Calculated properties

Q: What does PBEsol give for BaTa2Se6 (No. 162) (remark: without LO-TO splitting)?
A: The highest optical phonon frequency at Γ is 229 cm⁻¹.

Task: estimate the PBEsol result for VRh2 (No. 63) (remark: without LO-TO splitting).
Answer: highest optical phonon frequency at Γ 249 cm⁻¹

Q: What does MACE-MPA-0 (machine-learned potential) give for CsLiSe (No. 187) (remark: without LO-TO splitting)?
A: The highest optical phonon frequency at Γ is 322 cm⁻¹.

Q: What does MACE-MPA-0 (machine-learned potential) give for Ba2CuO3 (Immm) (+0.75% biaxial strain in the (001) plane) (remark: without LO-TO splitting)?
A: The highest optical phonon frequency at Γ is 449 cm⁻¹.

Task: estimate the r2SCAN result for Sn4PbGeSi2 (No. 8) (remark: without LO-TO splitting).
Answer: highest optical phonon frequency at Γ 367 cm⁻¹

Q: What does r2SCAN give for rock-salt scandium nitride (No. 225) (remark: without LO-TO splitting)?
A: The highest optical phonon frequency at Γ is 301 cm⁻¹.
As measured, ScN (Fm-3m) has a highest zone-centre phonon of 340.7 cm⁻¹ (film, spectroscopic ellipsometry).

Q: What does HSE06 give for Hf5Au (Cmmm) (remark: without LO-TO splitting)?
A: The highest optical phonon frequency at Γ is 155 cm⁻¹.

Task: estimate the r2SCAN result for In2Ga3P4Sb (No. 160) (under biaxial strain of +0.8% in the (0001) plane) (remark: without LO-TO splitting).
Answer: highest optical phonon frequency at Γ 364 cm⁻¹

Task: estimate the r2SCAN result for Pd2Tl3 (No. 164) (remark: without LO-TO splitting).
Answer: highest optical phonon frequency at Γ 142 cm⁻¹

Q: What does r2SCAN give for SrSiP (No. 129) (remark: without LO-TO splitting)?
A: The highest optical phonon frequency at Γ is 538 cm⁻¹.

Task: estimate the HSE06 result for AuMg4 (No. 139) (remark: doubtful: it relaxed to a cell whose proportions differ from the given one's by over 8%; without LO-TO splitting).
Answer: highest optical phonon frequency at Γ 285 cm⁻¹

Q: What does SevenNet-0 (machine-learned potential) give for Sc3N2 (No. 166) (remark: without LO-TO splitting)?
A: The highest optical phonon frequency at Γ is 565 cm⁻¹.

Task: estimate the SevenNet-l3i5+D3(BJ) (machine-learned potential) result for C2BrNO (No. 2) (external pressure of 1.5 GPa) (remark: without LO-TO splitting).
Answer: highest optical phonon frequency at Γ 2275 cm⁻¹

Task: estimate the BLYP result for ordered BaS0.25Se0.75 (No. 123) (remark: without LO-TO splitting).
Answer: highest optical phonon frequency at Γ 187 cm⁻¹

Q: What does PBEsol give for Mg5OSe4 (No. 119) (remark: without LO-TO splitting)?
A: The highest optical phonon frequency at Γ is 434 cm⁻¹.

Task: estimate the PBEsol result for Li2GeSe3 (No. 9) (remark: without LO-TO splitting).
Answer: highest optical phonon frequency at Γ 383 cm⁻¹

Task: estimate the Tersoff (force field) result for Si3C (No. 12) (under biaxial strain of -1.5% in the (001) plane) (remark: without LO-TO splitting).
Answer: highest optical phonon frequency at Γ 1196 cm⁻¹

Q: What does PBEsol give for Ca3AlGa2Si2NbO14 (C2) (+1% uniaxial strain along [100], other dimensions held) (remark: without LO-TO splitting)?
A: The highest optical phonon frequency at Γ is 971 cm⁻¹.

Q: What does HSE06 give for Sc3Pd2Ni (No. 123) (-3% uniaxial strain parallel to [110]) (remark: without LO-TO splitting)?
A: The highest optical phonon frequency at Γ is 263 cm⁻¹.

Task: estimate the rev-vdW-DF2 result for Li3Cl2At (No. 44) (remark: without LO-TO splitting).
Answer: highest optical phonon frequency at Γ 377 cm⁻¹

Q: What does PBEsol give for ordered Ga0.2Al0.8Sb (No. 119) (remark: without LO-TO splitting)?
A: The highest optical phonon frequency at Γ is 335 cm⁻¹.

Q: What does HSE06 give for iridium pernitride (No. 14) (+1.5% strain along the [100] axis, no transverse cell relaxation) (remark: without LO-TO splitting)?
A: The highest optical phonon frequency at Γ is 948 cm⁻¹.

Task: estimate the r2SCAN result for Ta2NiIrPt2Zn2 (C222) (-0.8% biaxial strain in the (001) plane) (remark: without LO-TO splitting).
Answer: highest optical phonon frequency at Γ 231 cm⁻¹

Task: estimate the r2SCAN result for Zr3PdPt2Zn3In3 (No. 44) (external pressure of 5 GPa) (remark: without LO-TO splitting).
Answer: highest optical phonon frequency at Γ 218 cm⁻¹